Experiment gives LaVO4 (P21/c) at ambient pressure a volume of 13.90 Å³/atom (293 K, diffraction).
Task: estimate the mBEEF result for tetragonal lanthanum orthovanadate [I4_1/amd] (P = 3 GPa).
Answer: volume per atom 14.8 A^3/atom

Q: What does r2SCAN give for RbLi2InBr6 [R-3]?
A: The hole effective mass (harmonic mean over directions) is 1.344 mₑ and the highest phonon frequency at q = 0 for the cell used in the calculation is 272.3 cm⁻¹.

Task: estimate the HSE06 result for NbZnCu4 [F-43m].
Answer: theoretical band gap 0.00 eV

Task: estimate the PBEsol result for Lu2SSe2 [Immm].
Answer: theoretical band gap 0.68 eV

Task: estimate the HSE06 result for CuPt [P4/nmm].
Answer: enthalpy of formation -0.14 eV atom⁻¹

In experiments on ZnP2 (P43212), the refractive index is 3.115 (single crystal, at 632.8 nm, along c, 293 K).
Task: estimate the PBEsol result for alpha-zinc diphosphide [P4_32_12].
Answer: lowest zone-centre optic mode frequency (negative when imaginary) 57.57 cm⁻¹, mean high-frequency relative permittivity 10.31 and zero-frequency electronic refractive index (directional average) 3.211

When unstrained GaAs (F-43m) is measured, the volume is 22.59 Å³/atom (diffraction).
Q: What does MS1 give for 2H-gallium monoarsenide (-0.5% biaxial strain parallel to (11-20))?
A: The volume per atom is 23.0 A^3/atom.

Q: What does PBEsol give for Al3PAs2 [P3m1]?
A: The static dielectric constant ε0 is 11.2.